[HSE06] CaB2GeO6 [R-3] (remark: doubtful: it includes the strain energy of another functional's geometry): E_f = -2.5 eV per atom
[GGA-PBEsol] rhombohedral Pb2Cd2S3Se [#166]: average volume per atom = 23 Å3/atom
[PET-OMat-S (machine-learned potential)] tetragonal Ca4AgZn [#123] (remark: without LO-TO splitting): highest optical phonon frequency at Γ = 165 1/cm
[HSE06] tetragonal Cu2ZnCl4 [#121]: average volume per atom = 23 Å3/atom
[PET-OMat-S (machine-learned potential)] Ca2CuO3 [Immm], -3% uniaxial strain along [100]: average volume per atom = 12 Å3/atom; vs experiment: unstrained Ca2CuO3 (Immm): volume = 12.56 Å³/atom (diffraction)
[GGA-PBEsol] orthorhombic Ca4MgTe4S [#71]: hole effective mass mh* harmonically averaged over directions = 0.576 m0, GH = 27.58 GPa, Young's modulus E in the Hill approximation = 68.60 GPa, highest Γ-point phonon frequency of the simulation cell = 265.3 1/cm, Poisson's ratio from the Hill-averaged bulk and shear moduli = 0.244, polycrystalline P-wave velocity = 4.379 km/s
[MS-PBEl] cubic ZnTiF6 (zinc fluorotitanate) [#225] (remark: doubtful): me* = 8.33 m0
[PET-MAD-S 1.6+D3(BJ) (machine-learned potential)] monoclinic MgCdZn2TeSe3 [#8], applied [010]–[001] shear of +2.25%: E_strained − E_unstrained = 0.884 meV atom⁻¹, tangential stress = 0.501 GPa
[LDA] NaBrF2 [P63/mmc]: hole effective mass mh* harmonically averaged over directions = 1.087 m0
[MACE-MPA-0 (machine-learned potential)] D03 Mg3Y [Fm-3m]: average volume per atom = 25 Å3/atom
[r²SCAN] Zr2VN3 [Amm2]: density of states within about 0.2 eV of the Fermi energy = 0.500 states/eV per atom, intraband plasma frequency ωp (isotropic average) = 3.068 eV, orientation-averaged ρλ product = 17.74 10⁻¹⁶ Ω m²
[r²SCAN] monoclinic Mg2Sn2P3As [#5], under biaxial strain of +0.75% in the (001) plane: calculated E_gap = 1.5 eV